Simulation summary

r2SCAN gives cubic Y16VRh15 (Fm-3m, No. 225) a volume of 20.1 Å³/atom.

HSE06+D3 gives orthorhombic KNdCdTe3 (Cmcm, No. 63) (remark: 4f levels left out) a computed band gap of 1.89 eV.

r2SCAN gives orthorhombic TaNb2Ru3 (001) (Pmma, No. 51) a surface energy of 2.45 J/m2.

r2SCAN+rVV10 gives hexagonal MnNb3Se8 (P-6m2, No. 187) a formation energy of -0.90 eV/atom.

optB86b-vdW gives ZrMo2O8 (P-3m1) an exfoliation energy of 28.8 meV/Å².

r2SCAN+rVV10 predicts that a neutral vacancy on the Te sublattice (VTe) in trigonal Bi2Sn2Te5 (P-3m1, No. 164) has a change of the net moment by a vacancy of 0.00 μB.

r2SCAN gives oxyvanite (trivanadium pentoxide) a density of 4.78 g/cm³, an energy above competing phases of -5 meV/atom, a cohesive energy of 6.20 eV/atom and a states at Fermi level of 0.44 per eV per atom. As measured, V3O5 (P2/c) has a density of 4.73 g/cm³.

r2SCAN+rVV10 predicts that tetragonal CaLa2Te4 (I-42d, No. 122) has a formation energy of -1.88 eV/atom.

r2SCAN predicts that the (121) surface of Ni3Sn (Pmmn) (no spin) has a work function of 4.71 eV.

r2SCAN+rVV10 gives monoclinic Th3OsTe2 (C2/m, No. 12) an energy of the cheapest swap of two unlike atoms of 1.17 eV.

r2SCAN gives a neutral vacancy on the O sublattice (VO) in rhombohedral Ga3O3(AsO4) (R3m, No. 160) (O-rich conditions) a formation energy of 2.31 eV.

r2SCAN predicts that rhombohedral Fe2Rh2Al (R-3m, No. 166) has a bulk modulus of 190 GPa.

PBEsol predicts that the (111) surface of Ti2CuSb3 (P-4m2) has a work function of 4.43 eV.

r2SCAN predicts that the (111) surface of cubic NiP2 (Pa-3) (no spin) has a work function of 5.10 eV.

r2SCAN predicts that UMn (Fd-3m) has a largest atomic moment of 3.15 μB, a magnetisation of 0.34 T and a size of the spin polarisation at Fermi level of 82 %.

r2SCAN predicts that interstitial S in D03 Fe3Co (Fm-3m) has a volume that one added S atom takes up of 20.4 Å³ and a change of the cell's net moment with one S atom added of 0.31 μB.

PBEsol predicts that α-hafnium has a density of 13.72 g/cm³, an energy above competing phases of 0 meV/atom and a states at Fermi level of 0.72 per eV per atom. In experiments on it, the density is 13.3 g/cm³ (α).

r2SCAN gives monoclinic Ni3Cu4Zn (C2/m, No. 12) (remark: the magnetic order is undecided) a largest atomic moment of 0.30 μB, a magnetisation of 0.00 T, a size of the spin polarisation at Fermi level of 0.00 % and a lead of parallel spins over the best other order of -1 meV per magnetic atom.

r2SCAN predicts that monoclinic Na3InS3 (111) (C2/c, No. 15) has a surface energy of 0.33 J/m2.

r2SCAN+rVV10 predicts that monoclinic C4H10ONBr (P21/c, No. 14) has a volume of 8.9 Å³/atom. Experiment gives C4H10ONBr (P21/c) a volume of 9.24 Å³/atom (173 K, diffraction).

r2SCAN predicts that hexagonal ScAuGe (10-11) (P63mc, No. 186) has a surface energy of 1.37 J/m2.

r2SCAN+rVV10 predicts that monoclinic PbTb2Se4 (P2/m, No. 10) has a formation energy of -1.72 eV/atom.

r2SCAN gives orthorhombic Hf(CN2)2 (hafnium carbodiimide) (Pbcn, No. 60) a density of 3.80 g/cm³, an energy above competing phases of 25 meV/atom and a cohesive energy of 6.45 eV/atom.

HSE06 predicts that monoclinic CaMg2F6 (C2/m, No. 12) has a computed band gap of 9.35 eV.